First-principles data

Ag4EuSb2 (No. 166) by DFT (PBEsol) (remark: without LO-TO splitting) -> maximum zone-center phonon frequency (no LO-TO splitting) 154 1/cm
AgAsCl6Rb2 (No. 225) by CHGNet 0.3.0 (machine-learned potential) (remark: without LO-TO splitting) -> maximum zone-center phonon frequency (no LO-TO splitting) 274 1/cm
AlCu (No. 123) by DFT (r2SCAN) (remark: without LO-TO splitting) -> maximum zone-center phonon frequency (no LO-TO splitting) 260 1/cm
Cl2CuLi4N (No. 71) by DFT (r2SCAN) (remark: without LO-TO splitting) -> maximum zone-center phonon frequency (no LO-TO splitting) 799 1/cm
platinum(IV) sulfide (PtS2) (No. 186) by DFT (LDA) (remark: without LO-TO splitting) -> maximum zone-center phonon frequency (no LO-TO splitting) 352 1/cm; vs measured: PtS2 (P-3m1): highest zone-centre phonon 343 cm⁻¹ (film, Raman)
Sr2ZnCuAs2 (P-6m2) by PET-MAD-S 1.6 (machine-learned potential) (remark: without LO-TO splitting) -> maximum zone-center phonon frequency (no LO-TO splitting) 229 1/cm
AgCsS (No. 129) by MACE-MPA-0 (machine-learned potential) (remark: without LO-TO splitting) -> maximum zone-center phonon frequency (no LO-TO splitting) 207 1/cm
rutile SnO2 (P42/mnm), -3.6% biaxial strain in the (100) plane, other dimensions held by PET-OMat-S+D3(BJ) (machine-learned potential) (remark: without LO-TO splitting) -> maximum zone-center phonon frequency (no LO-TO splitting) 792 1/cm; vs measured: unstrained SnO2 (rutile, P42/mnm): highest zone-centre phonon 776 cm⁻¹ (B2g Raman)
SnTi (No. 194) by AM05 (remark: without LO-TO splitting) -> maximum zone-center phonon frequency (no LO-TO splitting) 278 1/cm
Ni5Ta (No. 189) by DFT (PBEsol) (remark: without LO-TO splitting) -> maximum zone-center phonon frequency (no LO-TO splitting) 298 1/cm
Sn4As7N (R3) by PET-OMat-S (machine-learned potential) (remark: without LO-TO splitting) -> maximum zone-center phonon frequency (no LO-TO splitting) 492 1/cm
As3BiIn4 (No. 215) by hybrid DFT (HSE06) (remark: without LO-TO splitting) -> maximum zone-center phonon frequency (no LO-TO splitting) 201 1/cm